Computed values

When Ac1 Ag2 B1 S4 (space group I222) (uniaxial strain ∥ [100]: -2.4%) is calculated with HSE06 (remark: doubtful), the strain energy is 2.919 meV per atom and the uniaxial stress σ (positive in tension) is -1.919 GPa. We ran HSE06 on Cu2 Ge1 S4 Zn1 (space group I-4) (constrained to the Cu2ZnSnS4 lattice) and found that its calculated VBM–CBM gap is 1.64 eV. Experiment gives unstrained Cu2 Ge1 S4 Zn1 (I-4) a band gap of 2.07 eV (300 K, optical transmission). When As3 In5 O3 (space group Pmm2) is calculated with PBEsol+D3(BJ) (remark: doubtful: it includes the strain energy of another functional's geometry), the formation enthalpy is -0.53 eV/atom. We ran PBEsol+D3 on Cu2HgSiSe2S2 (space group Fmm2) and found that its maximum zone-centre vibrational frequency of the computational cell is 483.2 1/cm and its ΔE_mix vs. I-42m Cu2HgSiS4 and I-42m Cu2HgSiSe4 is 5.165 meV per atom. We ran r2SCAN on Ge2 Mg2 P1 Sb3 (space group C2) and found that its formation enthalpy is -0.18 eV/atom. When Na2LiAgAu2C6 (space group C2) is calculated with PBEsol, the speed of sound (shear waves, polycrystal) is 1.965 km s⁻¹ and the Debye characteristic temperature from elastic data is 243.2 K. When Nb5Ni (space group Cmmm) (+2% biaxial strain in the (001) plane, other dimensions held) is calculated with r2SCAN (remark: without LO-TO splitting), the highest optical phonon frequency at Γ is 234 1/cm. When Mo1 Ti5 (space group P4/mmm) is calculated with LDA (VWN), the calculated VBM–CBM gap is 0.00 eV.